DFT results

We ran optB88-vdW on the (11-20) surface of hcp Hf (P63/mmc) (9.6 Å film) and found that its calculated bandgap energy is 0.00 eV. As measured, bulk Hf (P63/mmc) has a band gap of 0 eV (a metal, no gap).
When a 2D form of 3R-WS2 (2 layers thick) is calculated with rev-vdW-DF2, the calculated bandgap energy is 1.35 eV. When WS2 (R3m) is measured, the optical gap is 2.0 eV (nanostructure, 1 layer, 295 K, photoluminescence).
We ran DFT (PBEsol) on NiP2O6 (11-20) (P-31m, no. 162) (6.7 Å thick layer) (remark: not the ground state; doubtful) and found that its calculated bandgap energy is 0.90 eV.
We ran HSE06@PBE on the (110) surface of rock-salt SrTe (Fm-3m) (11.7 Å film) and found that its calculated bandgap energy is 2.17 eV. Measurements on bulk SrTe (Fm-3m) find a smallest direct gap of 3.6 eV (optical spectroscopy).
We ran hybrid DFT (HSE06) on rock salt SnTe (001) (6.3 Å thick layer) and found that its calculated bandgap energy is 0.82 eV. When bulk SnTe (rock-salt, Fm-3m) is measured, the band gap is 0.3 eV (0 K, direct).
When SnSiGe2O8 (Immm, no. 71) is calculated with PBE+D3(BJ), the calculated bandgap energy is 1.78 eV.
When Si2GeO6 (C2, no. 5) is calculated with GW (G0W0@PBE), the calculated bandgap energy is 7.83 eV.
We ran DFT (PBEsol) on La2Ni2In (100) (P4/mbm, no. 127) (7.5 Å thick layer) and found that its calculated bandgap energy is 0.00 eV. In experiments on bulk La2Ni2In (tetragonal Mo2FeB2 type, P4/mbm), the band gap is 0 eV (metallic, no gap).
We ran r2SCAN+SOC on L12 Ag3In (111) (4.9 Å thick layer) and found that its calculated bandgap energy is 0.00 eV.
We ran r2SCANh on Al3InSb3As (R3m, no. 160) and found that its calculated bandgap energy is 1.35 eV.
When the (010) surface of Ni2GeSi (Pmn21) (10.7 Å film) is calculated with DFT (LDA), the calculated bandgap energy is 0.00 eV.
We ran PBE0 on TiSiN2O (Cm, no. 8) and found that its calculated bandgap energy is 4.14 eV.
When BaHfN2 (11-20) (R3m, no. 160) (3.6 Å thick layer) is calculated with hybrid DFT (HSE06), the calculated bandgap energy is 1.87 eV. In the lab, bulk BaHfN2 (P4/nmm) shows a band gap of 2.17 eV (polycrystal, optical absorption edge).
We ran HSE03 on YScF6 (C2, no. 5) and found that its calculated bandgap energy is 8.02 eV.
When rock salt SrO (110) (7.2 Å thick layer) is calculated with hybrid DFT (HSE06), the calculated bandgap energy is 2.83 eV. In experiments on bulk SrO (rocksalt, Fm-3m), the band gap is 6.1 eV (powder, O K-edge XES and XAS).
We ran hybrid DFT (HSE06) on In2SeS (P-3m1) and found that its calculated bandgap energy is 1.40 eV.